HSE06 gives Hg<sub>2</sub>NBr (space group R3m) a calculated band gap of 0.0 eV. PBE predicts that TaNbO<sub>5</sub> (space group Pmc2<sub>1</sub>) has a calculated band gap of 2.7 eV. HSE06@PBE predicts that AgTlI<sub>2</sub> (space group I4/mcm) ((001) biaxial strain, ε = +1%) has a calculated band gap of 1.8 eV. r2SCAN gives Rb<sub>2</sub>NaCrF<sub>6</sub> (space group Fm-3m) a calculated band gap of 3.4 eV. PBEsol gives TiNiAl<sub>2</sub> (space group Fm-3m) a calculated band gap of 0.0 eV. HSE06@PBE predicts that AlP (space group R-3m) has a calculated band gap of 1.3 eV. When AlP (F-43m) is measured, the band gap is 2.45 eV (300 K, indirect absorption edge). LDA (VWN) gives wurtzite CdO (space group P6<sub>3</sub>mc) (biaxially strained by +2% in the (11-20) plane, cell otherwise fixed) a calculated band gap of 0.0 eV. As measured, unstrained CdO (Fm-3m) has an optical gap of 2.5 eV. LDA gives GaAl2BAs4 (space group Cm) a calculated band gap of 0.3 eV. r²SCANh predicts that Sc<sub>2</sub>AlN<sub>3</sub> (space group Immm) ((001) biaxial strain, ε = +1.5%) has a calculated band gap of 1.6 eV. HSE06@PBE predicts that AuGaI4 (space group C2/m) (at 3 GPa) has a calculated band gap of 0.8 eV. PBEsol predicts that HfSnO<sub>4</sub> (space group Cmmm) (uniaxially strained by -2.4% along [001]) has a calculated band gap of 2.4 eV. HSE06@PBE predicts that K<sub>4</sub>ZnP<sub>2</sub> (space group R-3m) has a calculated band gap of 1.7 eV. HSE06@PBE gives Ba2AlNbO6 (space group Fm-3m) a calculated band gap of 4.9 eV. TASK predicts that Pb<sub>6</sub>S<sub>5</sub>Se (space group Amm2) (external pressure of 1 GPa) has a calculated band gap of 1.9 eV. LDA predicts that heazlewoodite (Ni<sub>3</sub>S<sub>2</sub>) (uniaxially strained by -2.4% along [11-20]) has a calculated band gap of 0.0 eV. As measured, unstrained Ni3S2 (R32) has a band gap of 0 eV (a metal, no gap). r2SCAN gives ZrOTe (space group F-43m) a calculated band gap of 0.9 eV. LDA predicts that berndtite (SnS<sub>2</sub>) (space group P-3m1) (uniaxially strained by +0.5% along [1-100]) has a calculated band gap of 1.0 eV. In the lab, unstrained SnS2 (P-3m1) shows a band gap of 2.34 eV (indirect absorption edge at 5-300 K). PW91 predicts that KFe<sub>2</sub>S<sub>6</sub> (space group Fd-3m) (remark: not the ground state) has a calculated band gap of 0.0 eV. r2SCAN predicts that MnFe2Pt (space group Pmm2) (+3% biaxial strain in the (100) plane) has a calculated band gap of 0.0 eV. TASK predicts that ordered Cd<sub>0.5</sub>Zn<sub>0.5</sub>Se (space group P-4m2) has a calculated band gap of 2.1 eV. When Cd0.5Zn0.5Se (alloy, F-43m) is measured, the band gap is 2.1 eV (experimental value quoted from Adachi's 2009 compilation). GW (G₀W₀@PBEsol) gives LaYO<sub>3</sub> (space group P3m1) a calculated band gap of 5.7 eV. r2SCAN predicts that Cu<sub>2</sub>OSe (space group P-4m2) has a calculated band gap of 0.0 eV. RPBE predicts that MgTi2O4 (space group Fd-3m) has a calculated band gap of 0.0 eV. HSE06@PBE predicts that ordered Cd<sub>0.5</sub>Zn<sub>0.5</sub>Se<sub>0.5</sub>Te<sub>0.5</sub> (space group R3m) (biaxially strained by +1.6% in the (0001) plane, cell otherwise fixed) has a calculated band gap of 1.3 eV.